DFT results

## K₂TlSbCl₆ (R3), neutral Cl self-interstitial (Clᵢ), periodic cell with 30 atoms
HSE results
computed width of the largest electronic gap close to E_F: 3.042 eV
computed highest occupied to lowest unoccupied eigenvalue gap: 0.000 eV

## Cu7In (Fm-3m), neutral Cu vacancy (next to 12 Cu), 32-atom cell
r2SCAN+D3(BJ)-ATM results
density of states N(E) averaged over approximately E_F ± 0.4 eV: 0.271 states/eV per atom

## rhombohedral perovskite lanthanum gallate, Nd substituting for La (Nd_La), Nd doping level: 25%
GGA-PBEsol results
computed width of the largest electronic gap close to E_F: 1.367 eV
computed highest occupied to lowest unoccupied eigenvalue gap: 0.536 eV
measured: undoped LaGaO3 (Pnma): band gap 4.4 eV

## AgAl (100) surface (P4/mmm), 10.0 Å slab
r²SCAN results
computed bandgap: 0.00 eV

## Mg₅Bi, thin film exposing the (10-10) face, ~8 Å slab cut parallel to {11-20} of the hexagonal parent structure, with Al occupying the outermost Mg sites
r²SCAN results
remark: doubtful
density of states N(E) averaged over approximately E_F ± 0.2 eV: 0.293 states/eV per atom

## WCo₂Ni (I4/mmm)
r2SCAN+rVV10 results
density of states N(E) averaged over approximately E_F ± 0.2 eV: 1.037 states/eV per atom
average Fermi velocity: 2.415 10⁵ m/s

## Ag₂Cu₃ (P4/nmm)
r²SCAN results
cell length a: 2.897 Å
c-axis lattice parameter: 16.45 Å

## WC-type niobium nitride, Mo substituting for Nb (Mo_Nb), Mo doping level: 5.56%
HSE results
density of states N(E) averaged over approximately E_F ± 0.4 eV: 0.065 states/eV per atom

## TlCl₂Br (Cm)
rVV10 results
min. optical phonon freq. at Γ (imag. as negative): 33.66 cm^-1

## Ti₃In₂, thin film exposing the (10-11) face, t_film ≈ 8 Å, surface ∥ parent {411}_cubic, outermost In → Cd
GGA-PBEsol results
mean NN distance: 2.807 Å
height difference Δz between the highest and lowest atoms: 7.016 Å
minimum distance d_min from a substitution site to any atom in the rest of the slab: 2.783 Å

## Ti4CrAlN2 (P-6m2)
r²SCAN results
magnetic moment per atom: 0.38 Bohr magnetons per atom

## InTe (indium monotelluride) (I4/mcm), (101) surface, 5.4 Å slab
HSE results
computed direct gap E_g,dir: 1.036 eV
measured: bulk InTe (tetragonal TlSe-type, I4/mcm): band gap 0.4 eV (77 K, scanning tunnelling spectroscopy)

## ScIrCoIn (F-43m), neutral antisite In on the Sc sublattice (In_Sc), periodic cell with 32 atoms
r²SCAN results
average outward movement of the atoms coordinating the defect site: -0.018 Å
maximum host-atom displacement Δr_max: 0.025 Å

## InYZn (P-62m)
r²SCAN results
average volume per atom: 22.2 Å^3/atom

## Fe7InC2 (Fm-3m)
SevenNet-l3i5 (machine-learned potential) results
G_Hill: 74.98 GPa
VRH Young's modulus: 204.5 GPa
single-crystal elastic constant C11: 388.5 GPa
single-crystal elastic constant C12: 181.1 GPa
single-crystal elastic constant C44: 60.21 GPa
maximum phonon frequency at Γ (simulation cell): 648.1 cm^-1

## Ti₃TaMo₈ (Immm)
BEEF-vdW results
density of states N(E) averaged over approximately E_F ± 0.4 eV: 0.776 states/eV per atom

## CdTe (cadmium telluride) (P4₂/mnm), (101) surface, 11.9 Å slab
HSE12+SOC results
computed direct gap E_g,dir: 2.226 eV
measured: bulk CdTe (β, F-43m): band gap 1.44 eV (300 K)

## Sc₂Pd₂Ag (P4/mbm), neutral Sc-site vacancy (V_Sc), relative to the pure elements, supercell of 30 atoms
BEEF-vdW results
remark: doubtful: it includes the strain energy of another functional's geometry
ΔE_f: 1.83 eV

## ZrPS (C2/m), neutral interstitial N (Nᵢ), periodic cell with 30 atoms
HSE results
density of states N(E) averaged over approximately E_F ± 0.4 eV: 0.099 states/eV per atom

## AlB2-type tantalum diboride
GGA-PBEsol results
density of states N(E) averaged over approximately E_F ± 0.4 eV: 0.310 states/eV per atom

## pyrite-type platinum dioxide (001) surface, 7.4 Å slab
HSE results
ionisation energy: 7.44 eV

## D03 Mg₃Pr
GGA-PBEsol results
computed bandgap: 0.00 eV

## alpha-lithium iodate (10-10) surface, 9.4 Å slab
GGA-PBEsol results
surface formation energy: 0.47 J/m²

## MgCdI4 (P2/m), sheet, 2 layers
rev-vdW-DF2 results
ionisation energy: 6.44 eV

## Mg4PdAg2Si (C2/m)
GGA-PBEsol results
average volume per atom: 17.0 Å^3/atom

## Mg₇Sb (Fm-3m), Cd substituting for Mg (Cd_Mg) (next to 12 Mg), sublattice concentration 1/28
SOGGA results
density of states N(E) averaged over approximately E_F ± 0.4 eV: 0.384 states/eV per atom

## SrPdSb (I4₁md), neutral Sb-site vacancy (V_Sb), periodic cell with 30 atoms
r²SCAN results
average outward movement of the atoms coordinating the defect site: 0.155 Å
maximum host-atom displacement Δr_max: 0.221 Å

## Sc₆HfTi₃N₈ (Cm)
r²SCAN results
computed bandgap: 0.00 eV

## RbK₂LaBr₆ (R3)
r²SCAN results
cell length a: 8.218 Å
c-axis lattice parameter: 21.42 Å

## Mn (manganese) (I-43m)
GGA-PBEsol results
remark: doubtful
cell length a: 8.486 Å
measured: a = 8.914 Å (α, complex cubic (58 atoms))

## Ru2PtNiAl4 (R-3m), neutral H interstitial, 32-atom cell
r²SCAN results
density of states N(E) averaged over approximately E_F ± 0.4 eV: 0.360 states/eV per atom

## ZrSe₅ (Cmcm)
SevenNet-l3i5+D3(BJ) (machine-learned potential) results
bulk modulus B: 27 GPa